DFT results

SevenNet-0 (machine-learned potential) predicts that Al2NiPt (I4/mmm) has a volume of 13.4 Å³ per atom.
DFT-PBE predicts that the (10-10) facet of wurtzite indium antimonide (12.1 Å slab) has a surface energy per unit area of 0.30 J/m2.
DFT-PBEsol gives Mn_Mg in VMg2Br6 (P-31m) (1 of 6 replaced) a theoretical width of the largest electronic gap close to E_F of 0.788 eV and a theoretical highest occupied to lowest unoccupied eigenvalue gap of 0.788 eV.
vdW-DF-cx predicts that the (10-10) facet of wurtzite aluminum phosphide (13.5 Å slab) has a conduction band minimum below the vacuum level of 4.05 eV.
DFT-PBEsol predicts that the (010) facet of ZnBeSTe (Cm) (5.8 Å slab) has a conduction band minimum below the vacuum level of 4.17 eV.
DFT-PBE gives the (110) surface of B2 NiAl (Pm-3m) (12.3 Å film) a work function of 4.78 eV. When the (110) surface of NiAl (Pm-3m) is measured, the work function is 4.81 eV (CsCl structure (B2), (110) face, photoemission low-energy cutoff).
DFT-r2SCAN predicts that Li substituting for Pd in L10 PdAu (P4/mmm) (1 in 16) (remark: doubtful: it includes the strain energy of another functional's geometry) has a ΔE_sub of -1.37 eV.
DFT (LDA) gives the (11-20) surface of wurtzite ZnS (P63mc) (3.8 Å film) a conduction band minimum below the vacuum level of 3.59 eV. As measured, ZnS (cubic, F-43m) has an electron affinity of 3.9 eV (298 K).
DFT-PBEsol gives GaInAl2O6 (R3) a polycrystalline transverse sound velocity of 4.363 km s⁻¹ and an elastic-constant Debye temperature T_D of 678.0 K.
DFT-PBEsol predicts that the (10-10) facet of magnesium sulfide (MgS) (P63mc) (10.3 Å slab) (remark: doubtful: it includes the strain energy of another functional's geometry) has a surface energy per unit area of 0.75 J/m2.
DFT-PBE gives Sn8CuAu (C222) a theoretical energy band gap of 0.00 eV.
DFT (LDA) predicts that bismuth telluride (Bi2Te3) (R-3m) has a theoretical energy band gap of 0.18 eV. As measured, it has a band gap of 0.13 eV (tetradymite-type, 300 K).